DFT results

compound; symmetry; case; theory; remark; result; experiment
NaOH; R3m, No. 160; -; PBEsol; -; relative total energy (P21/m phase taken as zero) 42.58 meV per atom; -
In6Se7; P2_1/m, No. 11; -; PET-OMat-S (machine-learned potential); -; average volume per atom 27.2 Å³ per atom; In6Se7 (P21): volume = 25.55 Å³/atom (diffraction)
CaHfNi10; P6/mmm, No. 191; -; vdW-DF2; -; magnetic moment per atom 0.12 μ_B/atom; -
GeHf5N8; Pm, No. 6; -; PET-MAD-S 1.6 (machine-learned potential); -; average volume per atom 15.2 Å³ per atom; -
Sn2CSi; P3m1, No. 156; -; PET-MAD-S 1.6 (machine-learned potential); -; average volume per atom 21.3 Å³ per atom; -
NaLiFe2O4; Imma; -; PBE+U; -; largest on-site spin moment 4.280 μB; -
β-quartz SiO2; -; (10-10) in-plane biaxial strain of -1.5%; MACE-MPA-0 (machine-learned potential); without LO-TO splitting; maximum zone-center phonon frequency (no LO-TO splitting) 1184 cm⁻¹; unstrained SiO2 (P42/mnm): highest zone-centre phonon = 966.2 cm⁻¹ (Raman)
Pb3GeSn2; Imm2, No. 44; sheared by +1.5% between the [100] and [010] axes; PBE; -; "average DOS within approximately ±0.2 eV of the Fermi level 0.255 states/eV per atom; strain energy 0.240 meV per atom; shear stress component 0.135 GPa"; -
IrPtGe2; Pmn2_1, No. 31; under 9 GPa; r2SCAN; -; calculated electronic band gap 0.00 eV; -
Fe3Co2Ni; P4/mmm, No. 123; under uniaxial strain of +3% in the [001] direction, other dimensions fixed; LDA; -; "largest on-site spin moment 2.597 μB; strain energy 7.320 meV per atom; uniaxial stress (tension positive) 7.350 GPa"; -
MnNi2Cu; Cmmm; +0.5% uniaxial strain along [100]; LDA; -; "unit-cell parameter a 5.003 Å; b-axis length 6.883 Å; c-axis lattice parameter 2.453 Å; crystallographic density Dx 9.274 g/cm3; average distance from each atom to its closest neighbor 2.453 Å; distance from manganese to the closest atom in its first coordination shell 2.453 Å"; -
YMnFe2Al9; C2/m, No. 12; -; PBE; -; calculated lowest unoccupied minus highest occupied band energy on the Brillouin-zone sampling grid (can exceed the band gap, 0 if smaller than 0.1 eV) 0.00 eV; -
NaNF6; Fm-3m, No. 225; -; PBE0@PBE; -; calculated electronic band gap 5.16 eV; -
Li2AsTaO6; R3, No. 146; -; PBE; -; average volume per atom 10.8 Å³ per atom; -
VRuC; Pmma, No. 51; -; PBE; -; "unit-cell parameter a 10.78 Å; b-axis length 2.827 Å; c-axis lattice parameter 6.225 Å"; -
Li3SbS4; P-43m, No. 215; -; PBE; -; "Voigt–Reuss–Hill shear modulus 5.93 GPa; modulus of elasticity (Hill average) 14.72 GPa; C11 24.24 GPa; C12 2.13 GPa; C44 3.80 GPa"; -
NdFeNi4; P-6m2; -; PBEsol; -; "unit-cell parameter a 4.886 Å; c-axis lattice parameter 3.896 Å; crystallographic density Dx 8.966 g/cm3; average distance from each atom to its closest neighbor 2.474 Å; distance from nickel to the closest atom in its first coordination shell 2.404 Å; longest Ni–neighbour distance in the first coordination sphere 2.445 Å"; -
TiNbMo2; Imm2, No. 44; (001) in-plane biaxial strain of +1.6%; rev-vdW-DF2; -; average volume per atom 16.5 Å³ per atom; -
rocksalt ScN; -; -; PBEsol; -; average volume per atom 11.2 Å³ per atom; volume = 11.39 Å³/atom (diffraction)
ScNbO4; P-4m2, No. 115; at the lattice parameters of AlNbO4; PBE; -; "average distance from each atom to its closest neighbor 1.984 Å; ⟨dNN⟩ (Sc site, 4-fold coordination) 2.022 Å"; -
1T-NbSe2; -; (0001) in-plane biaxial strain of -3%; PBE+D3(BJ); -; lowest ω_opt(Γ) (< 0 if imaginary) 151.7 cm⁻¹; -
Ga2BP3; Cc, No. 9; -; PBE; -; hole conductivity effective mass (directional harmonic mean) 0.284 m₀; -
SrCaSn2O6; I-42m, No. 121; -; MACE-MPA-0 (machine-learned potential); -; lowest ω_opt(Γ) (< 0 if imaginary) -136.7 cm⁻¹; -
HfTi3O8; Cm, No. 8; (010) biaxial strain, ε∥ = +2.4%, ε⊥ = 0; SevenNet-l3i5+D3(BJ) (machine-learned potential); -; "strain energy 17.03 meV per atom; average of the two in-plane principal stresses (tension taken as positive) 8.430 GPa"; -